spinel CoCr2O4 (#227) by rVV10 → volume 11 Å³/atom; vs experiment: volume 10.34 Å³/atom (diffraction)
TlTaS3 (Pnma) by vdW-DF-cx → volume 22 Å³/atom; vs experiment: volume 22.97 Å³/atom (diffraction)
rhombohedral AgTaO3 (#161) by PBE0 → volume 12 Å³/atom; vs experiment: volume 12.10 Å³/atom (diffraction)
CeTe3 (cerium telluride) (#63) by r2SCAN+D4 → volume 32 Å³/atom; vs experiment: CeTe3 (Ama2): volume 31.13 Å³/atom (diffraction)
defect chalcopyrite ZnGa2Se4 (#82) by SCAN → volume 24 Å³/atom
dimorphite (As4S3) (#62) by OFR2 → volume 27 Å³/atom; vs experiment: volume 26.08 Å³/atom (diffraction)
chalcopyrite LiInTe2 by HSE06+D3 → volume 31 Å³/atom
orthorhombic LaGaO3 (Pnma) by r2SCAN, at 300 K with vibrations → volume 12 Å³/atom; vs experiment: volume 11.74 Å³/atom (diffraction)
Bi4GeTe7 (P-3m1) by LAK → volume 37 Å³/atom
Ba3ThSe7 (barium thorium selenide) (#44) by SCAN → volume 32 Å³/atom
hexagonal FeGe (#191) by HSEsol → volume 15 Å³/atom; vs experiment: FeGe (P213): volume 12.89 Å³/atom (diffraction)
crocoite (PbCrO4) by rev-vdW-DF2 → volume 15 Å³/atom; vs experiment: volume 14.67 Å³/atom (diffraction)